Computed values

At the mBEEF level, tetragonal WGe2 (tungsten digermanide) [#139] shows a cell volume per atom of 14.7 A^3/atom. At the r2SCAN+D3(BJ)-ATM level, 2H-gallium monophosphide (ε_biax = -1.5% in the (10-10) plane) shows a cell volume per atom of 19.6 A^3/atom. Measurements on unstrained GaP (F-43m) find a volume of 20.24 Å³/atom (diffraction). According to PBEsol, Ge3Si [P3m1] (+2% biaxial strain in the (0001) plane) has a cell volume per atom of 22.7 A^3/atom. According to r2SCAN, tetragonal YCuS2 [#113] has a cell volume per atom of 20.5 A^3/atom. Measurements on YCuS2 (Pnma) find a volume of 21.06 Å³/atom (diffraction). According to r2SCAN, trigonal CuAsTe [#164] has a cell volume per atom of 25.0 A^3/atom. At the PBEsol level, monoclinic Ti6Al3CN2 [#12] shows a cell volume per atom of 13.2 A^3/atom. According to PBEsol, hexagonal Hf3AuAl3Si2 [#189] has a cell volume per atom of 16.7 A^3/atom. According to vdW-DF-cx, trigonal PtAl3 [#164] has a cell volume per atom of 15.7 A^3/atom. At the HSE06 level, rhombohedral PtAlO2 [#166] shows a cell volume per atom of 10.3 A^3/atom. At the r2SCAN level, CsRb3TeHI [Imm2] shows a cell volume per atom of 43.1 A^3/atom. According to PBEsol, monoclinic NaIrSeS [#8] has a cell volume per atom of 18.9 A^3/atom. At the PBEsol level, monoclinic Sn2Sb2Te5 [#8] shows a cell volume per atom of 32.3 A^3/atom. According to PET-OMat-S (machine-learned potential), hcp elemental iron (ε_biax = -1.5% in the (11-20) plane) has a cell volume per atom of 10.0 A^3/atom. In experiments on unstrained Fe (Im-3m), the volume is 11.70 Å³/atom (8 K, diffraction). According to r2SCAN, rhombohedral Zr2InC [#160] has a cell volume per atom of 18.4 A^3/atom. According to r2SCAN, orthorhombic Zr2NbMoN4 [#25] has a cell volume per atom of 11.1 A^3/atom. At the SevenNet-l3i5 (machine-learned potential) level, Nb6RhAu [Pm-3] shows a cell volume per atom of 17.7 A^3/atom. According to rVV10, trigonal ZrPtS3Te [#156] has a cell volume per atom of 23.4 A^3/atom. According to HSE06, rhombohedral CdCu2Zn2Se5 [#160] has a cell volume per atom of 23.1 A^3/atom. According to r2SCAN-L, rhombohedral Mg2Cu3Sb [#166] has a cell volume per atom of 16.4 A^3/atom. According to HSE06, monoclinic Hg3PClI2 [#6] has a cell volume per atom of 34.6 A^3/atom. At the PET-OMat-S (machine-learned potential) level, trigonal Au2AgSn2 [#156] shows a cell volume per atom of 23.2 A^3/atom. At the r2SCAN+SOC level, MgGaAlSeS2Te [P1] (-1.6% biaxial strain in the (001) plane) shows a cell volume per atom of 25.3 A^3/atom. At the PBEsol level, cubic CdRhNiTl [#216] shows a cell volume per atom of 15.9 A^3/atom. At the MACE-MPA-0 (machine-learned potential) level, orthorhombic BaCdSnO4 [#26] shows a cell volume per atom of 16.1 A^3/atom.